BEEF-vdW gives Cs2CdGe3Se8 (P2_12_12_1, orthorhombic) a ΔEf of -0.67 eV per atom. HSEsol predicts that chalcopyrite CdSiAs2 has a ΔEf of -0.19 eV per atom. In the lab, CdSiAs2 (I-42d) shows a formation enthalpy of -74.5 kJ/mol. rev-vdW-DF2 gives A15 V3Si a mean atomic volume of 12.8 Å³ per atom. In experiments on V3Si (Pm-3n), the volume is 13.30 Å³/atom (diffraction). PBE predicts that YbB6 (Pm-3m) has a mean atomic volume of 10.0 Å³ per atom.